Simulation summary

When AlB2N3 (space group Imm2, No. 44) (P = 20 GPa) is calculated with PBEsol on HSE06 bands + spin-orbit coupling, the isotropically averaged electron mobility μe at room temperature is 646.0 cm2/V·s and the isotropically averaged hole mobility (T = 300 K) is 134.7 cm2/V·s.

When ordered Hf0.5Zr0.5SiO4 (space group I-4, No. 82) ((001) in-plane biaxial strain of -1.2%) is calculated with optPBE-vdW, the atomic volume is 10 A^3/atom.

Experiment gives Mg3NSb (Pm-3m) a smallest direct gap of 1.3 eV (film, 295 K, optical absorption onset). When cubic antiperovskite Mg3NSb ((001) in-plane biaxial strain of -1.6%) is calculated with HSE06, the computed direct band gap is 1.405 eV.

We ran LDA on intermetallic Ni2AuIn2 (space group P3m1, No. 156) and found that its E_f is -0.1 eV/atom.

We ran TASK on CrSnO2 (space group P63/mmc) and found that its net magnetic moment μ is 0.7 μB/atom.

We ran r2SCAN on intermetallic Ba2Zn (space group Amm2, No. 38) and found that its atomic volume is 47 A^3/atom.

We ran mBEEF on LaIn2O4I (space group P4/mmm) and found that its reciprocal of the direction-averaged inverse hole effective mass is 0.846 m_0.

When the sodium indium yttrium iodide Na2InYI6 (space group R3, No. 146) is calculated with TASK, the CBM effective mass is 1.23 m_0.